First-principles data

- Zr2Ni (space group I4/mcm), -2.4% biaxial strain in the (001) plane: LDA strain normal to the (001) plane 2.867 %
- Ti$_3$MoS$_8$ (titanium molybdenum sulfide) (space group P$\bar{6}$m2), +2.4% strain along the [11$\bar{2}$0] axis, no transverse cell relaxation: PBE+D3(BJ) (remark: doubtful) density of states within about 0.4 eV of the Fermi level 0.281 states/eV per atom
- TaNbN2 (space group P3m1): MACE-MPA-0 (machine-learned potential) elastic constant C44 42.02 GPa, Poisson's ratio (Hill average) 0.411, longitudinal speed of sound in a polycrystal 5.375 km/s, transverse speed of sound in a polycrystal 2.088 km/s, elastic Debye temperature 301.6 K
- rutile-type ruthenium dioxide: GGA-PBE volume 11 Å³/atom [measured: volume 10.46 Å³/atom (diffraction)]
- spinel MgTi$_2$O$_4$, (001) in-plane biaxial strain of -1%: r²SCAN density of states within about 0.4 eV of the Fermi level 0.434 states/eV per atom, spin polarisation near the Fermi level 75.37 %, largest spin moment on one atom 0.803 μB, energy relative to the unstrained cell 1.644 meV/atom, mean in-plane stress, positive in tension -2.303 GPa
- Sn3Se4Te2 (space group P-3m1), +2% biaxial strain in the (0001) plane: r²SCAN (remark: doubtful: the k-mesh, or the interpolation on it, may be too coarse) density of states within about 0.2 eV of the Fermi level 0.216 states/eV per atom
- CdZnIn4O8 (space group F-43m), +2% biaxial strain in the (110) plane, other dimensions held: GGA-PBEsol mean distance to the nearest neighbour 2.150 Å, shortest distance from Zn to its first shell of neighbours 2.085 Å, longest distance from Zn to its first shell of neighbours 2.116 Å
- Ag$_2$NiSn intermetallic (space group Pmmn): TPSS density of states within about 0.2 eV of the Fermi level 0.411 states/eV per atom
- Ge$_3$Sb$_2$Se$_3$Te$_3$ (space group C2/m), (001) in-plane biaxial strain of +1.6%: GGA-PBEsol volume 27 Å³/atom
- Mg$_2$Zn$_2$TeSe$_3$ (space group Fmm2), (001) in-plane biaxial strain of +1.5%: GGA-PBE electron effective mass 0.13 m_e
- VSi$_5$C$_6$ (space group P3m1), FM: GGA-PBEsol lattice constant a 3.085 Å, lattice constant c 15.36 Å, density 3.455 g/cm³, mean distance to the nearest neighbour 1.892 Å
- wurtzite aluminum nitride, (11$\bar{2}$0) in-plane biaxial strain of -3%: PBEsol0 calculated smallest direct gap 6.254 eV [measured: unstrained AlN (wurtzite, P63mc): band gap 6.2 eV (300 K, direct)]
- CSi$_3$ (space group P3): mBJ hole mass (harmonic mean over directions) 0.466 m_e
- AuVC$_2$O$_6$ (space group R$\bar{3}$): LDA density of states within about 0.2 eV of the Fermi level 0.520 states/eV per atom, spin polarisation near the Fermi level 100 %, largest spin moment on one atom 1.802 μB
- barium carbonate (space group Pnma): GGA-PBE hole mass (harmonic mean over directions) 2.306 m_e
- GaAlPSb (space group Pmm2): WC calculated band gap 0.2 eV
- CrMnO$_4$ (chromium manganese oxide) (space group P2$_1$/m), [001] axis strained uniaxially by -1.6%: MACE-MPA-0 (machine-learned potential) volume 11 Å³/atom [measured: unstrained CrMnO4 (Cmcm): volume 12.84 Å³/atom (298 K, diffraction)]
- In$_2$Ga$_3$AlP$_6$ (indium gallium aluminum phosphide) (space group Cm), (100) in-plane biaxial strain of +0.8%: PET-MAD-S 1.6 (machine-learned potential) volume 22 Å³/atom
- Sr2ZrRuO6 (space group I4/m), +1% biaxial strain in the (001) plane: GGA-PBEsol volume 13 Å³/atom
- Ba$_3$TaTi$_2$O$_9$ (barium tantalum titanium oxide) (space group P4/mmm): SevenNet-l3i5 (machine-learned potential) volume 14 Å³/atom
- RhNiCu intermetallic (space group Fmm2): GGA-PBE formation energy 0.2 eV/atom
- NiZnO$_2$ (nickel zinc oxide) (space group P1): CHGNet 0.3.0 (machine-learned potential) (remark: doubtful: it relaxed to a cell whose proportions differ from the given one's by over 8%) volume 12 Å³/atom
- SnC (space group Imm2): rev-vdW-DF2 volume 18 Å³/atom
- ZrTiO4 (space group F-43m): r²SCAN0 calculated band gap 6.8 eV [measured: ZrTiO4 (alloy, Pbcn): band gap 3.65 eV (diffuse reflectance at room temperature)]